First-principles data

| compound | space group | system | theory | remark | result | observed |
|---|---|---|---|---|---|---|
| TaC₂ | P6/mmm | in the TaB₂ lattice | r2SCAN meta-GGA | - | calculated band-gap energy 0.00 eV | - |
| C₁₆H₁₂N₂O₈PtS₄ | P-1 | pressurized to 2 GPa | r²SCAN+D3(BJ) | - | a 7.469 Å; lattice parameter b 7.805 Å; c 8.699 Å; mass density 2.601 g/cm³; average nearest-neighbor distance 1.214 Å; minimum first-shell distance around Pt 2.289 Å | C16H12N2O8PtS4 (P-1): a = 7.701, b = 8.451, c = 8.682 Å (173 K, X-ray diffraction, on the paper's own axes) |
| CsBiCl₆ | R-3m | - | HSE06 hybrid DFT | - | volume 36.5 Å^3/atom | - |
| FeSi | P6/mmm | - | PBEsol+DMFT | - | long-time d-shell moment in the paramagnet (maximum over sites) 0.792 Bohr magnetons; largest instantaneous d-shell moment m_inst 1.796 Bohr magnetons; quasiparticle mass renormalisation 2.137 | - |
| Ti3MoRu2 | P4/mmm | - | DFT (PBEsol) | - | ΔH_f -0.53 eV/atom | - |
| Co2AsO6 | P-31m | - | DFT (PBEsol) | - | net spin moment 0.12 μB per atom | - |
| Mg₄Pt₂PdZn | R-3m | - | HSE06 hybrid DFT | - | mean density of states in a window of roughly ±0.2 eV centred on E_F 0.275 states/eV per atom | - |
| SO₂ | Aea2 | uniaxially strained by +1% along [010] | rev-vdW-DF2 | - | directionally averaged hole effective mass (harmonic mean) 1.989 m_0; energy relative to the unstrained structure -0.027 meV/atom; uniaxial stress σ (positive in tension) 0.152 GPa | - |
| stishovite (SiO₂) | P4₂/mnm | - | DFT (PBEsol) | - | mass density 4.228 g/cm³; average nearest-neighbor distance 1.768 Å; a 4.194 Å; c 2.683 Å; minimum distance from Si to any other atom 1.768 Å | density = 4.28 g/cm³ (stishovite, ambient conditions), a = 4.179, c = 2.665 Å (stishovite, 298 K, X-ray diffraction) |
| BiAsO₄ | I4₁/amd | - | AM05 | - | calculated band-gap energy 3.23 eV | - |
| Pd3V2S8 | P-3m1 | - | PET-OMat-S+D3(BJ) (machine-learned potential) | - | volume 20.8 Å^3/atom | - |
| Mn₂Ni₂PdCu | P4/mmm | - | PET-OMat-S (machine-learned potential) | - | volume 12.8 Å^3/atom | - |
| RbLiWO₄ | P31c | - | vdW-DF-cx | - | electron band mass 0.60 m_0 | - |
| CsCuSe | P6₃/mmc | in the TlCuSe lattice | QSGW | - | calculated smallest direct gap 3.069 eV | - |
| C₇H₆N₂ | P2₁ | pressurized to 1 GPa | PET-OMAD-S+D3(BJ) (machine-learned potential) | - | volume 8.4 Å^3/atom | C7H6N2 (P21) at ambient pressure: volume = 9.55 Å³/atom (110 K, diffraction) |
| MnNi₅Ga₂ | I4/mmm | - | DFT-LDA | not the ground state | mean density of states in a window of roughly ±0.2 eV centred on E_F 0.723 states/eV per atom; degree of spin polarisation around E_F -23.14 %; maximum spin magnetic moment on a single atom 3.180 Bohr magnetons | - |
| CeCo₂Al₃ | P6/mmm | - | DFT (PBEsol) | - | ΔH_f -0.44 eV/atom | - |
| CuInTe₂ | Pmn2₁ | (001) biaxial strain, ε_∥ = +3%, ε_⊥ = 0 | DFT (PBEsol) | - | energy relative to the unstrained structure 16.51 meV/atom; mean in-plane normal stress in the tension-positive convention 2.770 GPa | - |
| IrC₄N₂H₄Br₂ | Cmmm | - | DFT-LDA | - | volume 11.8 Å^3/atom | - |
| KRuO₃ | P2₁/c | ε_biax = +0.5% in the (001) plane | HSE06 hybrid DFT | - | net spin moment 0.20 μB per atom | - |
| TiPdGe | Pnma | at 20 GPa | PET-OMat-S (machine-learned potential) | - | volume 14.2 Å^3/atom | TiPdGe (P-62m) at ambient pressure: volume = 15.52 Å³/atom (293 K, diffraction) |
| Mg3SSe2 | P3m1 | - | DFT (PBEsol) | - | second-order elastic constant C13 38.21 GPa; second-order elastic constant C33 71.01 GPa; second-order elastic constant C44 14.60 GPa; isotropic Poisson ratio (VRH) 0.362; polycrystalline P-wave velocity 4.942 km s⁻¹; transverse sound velocity v_t of the polycrystalline aggregate 2.295 km s⁻¹ | - |
| RbLiHgTe2 | I-4m2 | - | DFT-LDA | - | lowest optical-branch frequency at the BZ center (negative for an imaginary mode) 47.08 cm^-1 | - |
| SbNi₈CuSn₂ | P3m1 | - | PET-OMat-S (machine-learned potential) | - | volume 13.1 Å^3/atom | - |
| Ti₅NbIr₆ | Immm | in the Ti₅NbCo₆ lattice | r2SCAN meta-GGA | - | elastic Debye temperature θ_D 453.3 K | - |
| BaZnO₂ | P3₁21 | uniaxially strained by +2% along [0001] | HSE06 hybrid DFT | - | volume 17.0 Å^3/atom | unstrained BaZnO2 (P3121): volume = 16.84 Å³/atom (diffraction) |
| PdO₂F₂ | P-1 | pressurized to 2 GPa | DFT-LDA | - | volume 10.9 Å^3/atom | - |
| SrAg₂GeS₄ | Pmn2₁ | ε_biax = +3% in the (100) plane | HSE06 hybrid DFT | - | calculated band-gap energy 2.54 eV | unstrained SrAg2GeS4 (tetragonal Ag2BaGeS4 type, I-42m): band gap = 1.73 eV (powder, diffuse reflectance) |
| LuHBrI | P-3m1 | - | rev-vdW-DF2 | without LO-TO splitting | highest Γ-point phonon frequency 1040 cm^-1 | - |
| Hf₄Mo | R-3m | - | SG4 | without LO-TO splitting | highest Γ-point phonon frequency 192 cm^-1 | - |
| InBPAs | Pmn2₁ | - | r2SCAN meta-GGA | - | ΔH_f -0.09 eV/atom | - |
| Cd3PCl3 | Pm | - | HSE06 hybrid DFT | - | calculated band-gap energy 2.05 eV | Cd3PCl3 (phase not stated): optical gap = 2.7 eV (UV-visible absorption) |